ordered MgS0.25Te0.75 (Pmn2_1) | SCAN+rVV10 | directionally averaged hole effective mass (harmonic mean): 0.781 mₑ
NaFeO3 (R-3c), keeping the NaRuO3 lattice | PBEsol+DMFT | maximum PM-phase persistent d-shell moment: 2.949 Bohr magnetons | max. d-shell μ_inst: 3.218 Bohr magnetons
geversite (PtSb2), (001) plane strained biaxially by -2.25% | PBEsol | lowest optical phonon frequency at Γ (imaginary shown as negative): 73.47 1/cm
ordered CdSe0.5Te0.5 (P3m1) | PET-OMAD-S (machine-learned potential) | elastic constant C44: 11.77 GPa | ν_VRH: 0.364 | longitudinal sound speed in the polycrystalline material: 3.292 km s⁻¹ | polycrystalline transverse sound velocity: 1.524 km s⁻¹ | elastic Debye temperature θD: 162.5 K
V2BC (Amm2) | PBEsol | cell volume per atom: 8.4 Å^3/atom
BaScAl (I4/mmm) | r2SCAN+SOC | E_f: -0.20 eV atom⁻¹
Ca2SrSn2O7 (I4/mmm) | MACE-MPA-0 (machine-learned potential) | lowest optical phonon frequency at Γ (imaginary shown as negative): -93.39 1/cm
Nb3Te2 (I4/mmm) | HSE06+D3(BJ) (remark: without LO-TO splitting) | ω_max(Γ): 290 1/cm
Zn4InGaO7 (P6_3/mmc), biaxially strained by -3.6% in the (11-20) plane, cell otherwise fixed | r²SCAN (remark: without LO-TO splitting) | ω_max(Γ): 715 1/cm
CaSeO4 (I4_1/amd) | evGW@r2SCAN | computed energy band gap: 8.12 eV
Mg6SSe5 (C2/m) | PBEsol | elastic Debye temperature θD: 411.2 K
Sr2RuHgO6 (C2/m), keeping the Sr2RuZnO6 lattice | PBEsol | lowest optical phonon frequency at Γ (imaginary shown as negative): -124.0 1/cm
Ti2Se (P6_3/mmc) | optB88-vdW | cell volume per atom: 17.8 Å^3/atom; vs observed: Ti2Se (Pnnm): volume = 16.46 Å³/atom (diffraction)
CaBr2 (R-3m), on the lattice of CaCl2 | HSE06+BSE | binding energy Eb of the lowest-energy direct exciton: 0.597 eV | optical gap (lowest bright exciton): 5.292 eV | real part of the complex refractive index at 589 nm with excitonic effects: 2.072
KSnH (Ama2), (001) plane strained biaxially by -2% | HSE06 | first-shell Sn bond distance (max.): 1.801 Å | εzz (z normal to the (001) plane): 1.990 %
GeSi6C (P3m1) | LDA | mean density of states in a window of roughly ±0.2 eV centred on EF: 0.108 states/eV per atom
CsEuS2 (P6_3/mmc) | r²SCAN (remark: without LO-TO splitting) | ω_max(Γ): 242 1/cm
TaNi (P4/nmm), (001) plane strained biaxially by -0.75% | r²SCAN | cell volume per atom: 14.2 Å^3/atom
Ta2Si (I4/mcm), biaxially strained by +3% in the (001) plane, cell otherwise fixed | PET-OMAD-S (machine-learned potential) | strain-induced change in total energy: 36.48 meV atom⁻¹ | ⟨σ∥⟩ (tension positive): 11.55 GPa
CrCo5 (P-62m) | r²SCAN (remark: doubtful) | total magnetic moment per atom: 0.80 μ_B/atom
V2Ni4AlGa5 (I4/mmm) | PET-OMat-S (machine-learned potential) | E_f: -0.35 eV atom⁻¹
ScPt5P (P4/mmm) | r²SCAN | resistivity ρ at 300 K: 16.4 uOhm cm
Li3LaSb2 (P-3m1), keeping the Li3LaBi2 lattice | SevenNet-l3i5 (machine-learned potential) | lowest optical phonon frequency at Γ (imaginary shown as negative): 65.16 1/cm
In2AlGaSe6 (P1) | PBEsol | computed energy band gap: 0.92 eV